Calculated properties

1. corundum-type Ti2O3 (R-3c): DFT-r2SCAN longitudinal sound speed 8.83 km/s, transverse sound velocity 4.58 km/s, characteristic Debye temperature Θ 701 K [experiment: longitudinal speed of sound = 8.535 km/s (α-Al2O3 type, 296 K, Hill average of single-crystal constants, ultrasonic pulse), transverse speed of sound = 4.543 km/s (α-Al2O3 type, 296 K, Hill average of single-crystal constants, ultrasonic pulse), Debye temperature = 689.6 K (α-Al2O3 type (trigonal), single crystal, 300 K, from elastic constants, from Hill average moduli, ultrasonic pulse)]
2. hexagonal close-packed zirconium: rVV10 longitudinal sound speed 4.73 km/s, transverse sound velocity 2.36 km/s, characteristic Debye temperature Θ 273 K [experiment: longitudinal speed of sound = 4650 m/s (hexagonal, 298 K), transverse speed of sound = 2.25 km/s (polycrystal, 293 K), Debye temperature = 290 K (hexagonal)]
3. cubic yttria: revTPSS longitudinal sound speed 6.70 km/s, transverse sound velocity 3.54 km/s, characteristic Debye temperature Θ 477 K [experiment: longitudinal speed of sound = 6.88 km/s (at room temperature, by a pulse-echo method, on a polycrystal), transverse speed of sound = 3.712 km/s (polycrystal, 99.7% dense, ultrasonic), Debye temperature = 451 K]
4. tiemannite (mercuric selenide): DFT (LDA) longitudinal sound speed 3.06 km/s, transverse sound velocity 1.34 km/s, characteristic Debye temperature Θ 146 K [experiment: Debye temperature = 151 K (zincblende, from elastic constants, low-temperature limit)]
5. fcc gold: AM05 longitudinal sound speed 3.26 km/s, transverse sound velocity 1.14 km/s, characteristic Debye temperature Θ 149 K [experiment: longitudinal speed of sound = 3240 m/s (293 K, hard-drawn), transverse speed of sound = 1200 m/s (293 K, hard drawn), Debye temperature = 175 K (Bloch-Grüneisen fit to resistivity)]
6. zincblende gallium antimonide: vdW-DF2 longitudinal sound speed 3.62 km/s, transverse sound velocity 2.18 km/s, characteristic Debye temperature Θ 222 K [experiment: longitudinal speed of sound = 4.3 km/s, transverse speed of sound = 2.52 km/s, Debye temperature = 265 K]
7. perovskite gadolinium manganite: r2SCAN+rVV10 longitudinal sound speed 5.74 km/s, transverse sound velocity 2.95 km/s, characteristic Debye temperature Θ 432 K [experiment: Debye temperature = 474 K (orthorhombic, 300 K)]
8. Al (Fm-3m): optB86b-vdW longitudinal sound speed 6.54 km/s, transverse sound velocity 3.27 km/s, characteristic Debye temperature Θ 429 K [experiment: longitudinal speed of sound = 6.42 km/s (polycrystal, 295 K), transverse speed of sound = 3133 m/s, Debye temperature = 428 K (low-temperature value)]
9. chalcopyrite copper iron sulfide: r2SCAN+D4 longitudinal sound speed 5.32 km/s, transverse sound velocity 2.48 km/s, characteristic Debye temperature Θ 317 K [experiment: longitudinal speed of sound = 4.72 km/s (tetragonal chalcopyrite, ceramic, 300 K, ultrasonic 5 MHz transducer), transverse speed of sound = 2.536 km/s (tetragonal chalcopyrite, ceramic, 300 K, ultrasonic 5 MHz transducer), Debye temperature = 294 K (chalcopyrite)]
10. spinel cadmium chromium selenide (Fd-3m): RPBE longitudinal sound speed 4.15 km/s, transverse sound velocity 2.15 km/s, characteristic Debye temperature Θ 248 K [experiment: Debye temperature = 360 K (spinel, 90 K)]
11. monoclinic gallium(II) telluride (C2/m): vdW-DF2 longitudinal sound speed 2.63 km/s, transverse sound velocity 1.51 km/s, characteristic Debye temperature Θ 145 K [experiment: Debye temperature = 158 K (monoclinic)]
12. PdIn (Pm-3m): revPBE longitudinal sound speed 3.68 km/s, transverse sound velocity 1.62 km/s, characteristic Debye temperature Θ 203 K
13. C2NiY (Amm2): r2SCAN+D4 longitudinal sound speed 7.25 km/s, transverse sound velocity 4.24 km/s, characteristic Debye temperature Θ 606 K [experiment: C2NiY (Cm): Debye temperature = 582 K (calorimetric, relaxation calorimetry)]
14. ZrSiS (zirconium silicon sulfide) (P4/nmm): optB88-vdW longitudinal sound speed 7.14 km/s, transverse sound velocity 4.29 km/s, characteristic Debye temperature Θ 545 K
15. chalcopyrite CuGaSe2 (I-42d): rVV10 longitudinal sound speed 4.26 km/s, transverse sound velocity 2.26 km/s, characteristic Debye temperature Θ 261 K [experiment: Debye temperature = 275 K (chalcopyrite)]
16. B2 cesium chloride: rVV10 longitudinal sound speed 3.06 km/s, transverse sound velocity 1.73 km/s, characteristic Debye temperature Θ 176 K [experiment: longitudinal speed of sound = 2.839 km/s (CsCl structure, polycrystal, derived from elastic constants and density, VRH average), transverse speed of sound = 1.594 km/s (CsCl type, 286 K, Hill average from single-crystal constants, ultrasonic pulse), Debye temperature = 159 K (from elastic constants)]